Computed values

Ba2 H6 Mg1 [R3̄m, #166] was studied in r²SCAN+rVV10, where its bulk elastic modulus equals 39 GPa. Experiment gives O6 Pb1 V2 (Pnma) a bulk modulus of 86.1 GPa (synchrotron powder X-ray diffraction under pressure in neon). O6 Pb1 V2 [C2/m, #12] was studied in PBEsol, where its bulk elastic modulus equals 26 GPa.